DFT results

Crystal; Symmetry; System; observed; Theory; Remark; Result
KInO2; No. 194; -; -; N12; -; formation energy -1.5 eV/atom
La2Al2SeS3; No. 6; -; -; vdW-DF-C09; -; average electron effective mass 0.39 m₀
PtRhB2; No. 119; under 4.5 GPa; -; r2SCAN+SOC; -; V/N 13 Å^3/atom
KMgCuS2; No. 13; +3% [001]/[010] shear strain; -; hybrid DFT (HSE06); -; theoretical direct band gap 3.687 eV
MoTe2; No. 187; under biaxial strain of +3% in the (0001) plane, other dimensions fixed; unstrained MoTe2 (P63/mmc): smallest direct gap 1.06 eV (spectroscopic ellipsometry); DFT-LDA; -; theoretical direct band gap 0.966 eV
CaZr2Pd2; No. 139; -; -; WC; -; density of states within about 0.2 eV of the Fermi energy 0.605 states/eV per atom
Ti2As3S; No. 99; -; -; MACE-MPA-0 (machine-learned potential); without LO-TO splitting; maximum zone-center phonon frequency (no LO-TO splitting) 274 cm-1
AuPd2; No. 225; -; -; DFT (r2SCAN); -; "density of states within about 0.4 eV of the Fermi energy 1.708 states/eV per atom; highest phonon frequency at q = 0 for the cell used in the calculation 193.1 cm-1"
Rb2K2BeAs2; No. 166; -; -; PET-OMAD-S (machine-learned potential); -; K_0 15 GPa
cubic MnZrF6; No. 225; ε_biax = -1% in the (001) plane; -; hybrid DFT (HSE06); -; V/N 17 Å^3/atom
1T-NbSe2; -; +1.8% [11-20]/[0001] shear strain; -; HSE06+D3(BJ); -; lowest zone-center optical phonon frequency (negative if imaginary) 159.5 cm-1
Mg3Hg2Te5; No. 160; -; -; DFT (PBEsol); -; theoretical energy gap 0.4 eV
NaCl-type GaN; -; uniaxial [001] strain of -1%; unstrained GaN (zincblende, wurtzite): density 6.1 g/cm³ (300 K); DFT (r2SCAN); -; "mass density 7.401 g/cc; mean nearest-neighbor separation 2.091 Å; shortest N–neighbor distance in the first coordination shell 2.091 Å; largest N–ligand distance in the first coordination shell 2.119 Å; mean transverse normal strain 0.334 %"
Mg2Rh6C; Fm-3m; -; -; DFT (r2SCAN); -; intrinsic resistivity at 300 K 16 micro-ohm cm
Ca2PtH4; I4/mmm; -; -; PET-OMAD-S (machine-learned potential); -; V/N 12 Å^3/atom
BaMgIn3; No. 119; ε_biax = -1% in the (001) plane; -; DFT (PBEsol); without LO-TO splitting; maximum zone-center phonon frequency (no LO-TO splitting) 201 cm-1
VSbO5; C2/c; -; -; LMBJ; -; average electron effective mass 1.38 m₀
Mo6Ge2P; No. 189; -; -; r2SCAN-L; -; density of states within about 0.2 eV of the Fermi energy 0.778 states/eV per atom
RbNaTeCl6; No. 149; uniaxial [1-100] strain of -3.6%; -; r2SCAN+D3(BJ); -; V/N 32 Å^3/atom
chalcostibite CuSbS2; -; +1% [001] uniaxial strain, lateral dimensions fixed; -; PET-OMat-S (machine-learned potential); -; "strain energy 0.441 meV atom⁻¹; uniaxial stress (+ tensile, − compressive) 0.652 GPa"
CuSiAsS; No. 160; -; -; PET-OMAD-S (machine-learned potential); -; "lowest zone-center optical phonon frequency (negative if imaginary) 66.01 cm-1; orientation-averaged phonon thermal conductivity at 300 K 13.16 W/m-K; κ_ph(300 K) perpendicular to the c axis 14.46 W/m-K; κ_L along the c axis at 300 K 10.56 W/m-K; direction-averaged lattice contribution to the thermal conductivity at 300 K with every element isotopically pure 13.32 W/m-K"
MgZnSe2; Cm; -; -; DFT (PBEsol); -; "transverse sound velocity v_t of the polycrystalline aggregate 2.176 km/s; θ_D from elastic constants 251.4 K"
CaSr3S4; No. 123; -; -; DFT (r2SCAN); -; "lowest zone-center optical phonon frequency (negative if imaginary) 65.25 cm-1; average high-frequency dielectric constant 4.346; mean long-wavelength refractive index 2.085; optical birefringence (extraordinary minus ordinary) 0.001"
MgLiN; P42/mmc; -; -; revTPSS; -; V/N 12 Å^3/atom
AsTe2; C2/m; +4.5% shear strain between [001] and [010]; -; PET-OMat-S (machine-learned potential); without LO-TO splitting; maximum zone-center phonon frequency (no LO-TO splitting) 207 cm-1
Sr2PbSnO6; No. 14; -; -; DFT (PBEsol); -; "average high-frequency dielectric constant 5.476; mean long-wavelength refractive index 2.340"
CdZn2SSe2; No. 8; -; -; DFT (PBEsol); -; lowest zone-center optical phonon frequency (negative if imaginary) 51.12 cm-1
yavapaiite-type BaGeP2O8; -; -; volume 12.95 Å³/atom (293 K, diffraction); DFT (r2SCAN); -; V/N 13 Å^3/atom
HfZr5N6; No. 123; -; -; OFR2; -; V/N 12 Å^3/atom
Ag2InAuSn2; No. 115; -; -; SevenNet-l3i5 (machine-learned potential); "doubtful: it relaxed to a cell whose proportions differ from the given one's by over 8%; without LO-TO splitting"; maximum zone-center phonon frequency (no LO-TO splitting) 129 cm-1
TiCoAl; No. 107; -; -; HISS; -; theoretical energy gap 0.0 eV
Mg9InSi2; No. 123; -; -; DFT (PBEsol); -; lowest zone-center optical phonon frequency (negative if imaginary) 68.07 cm-1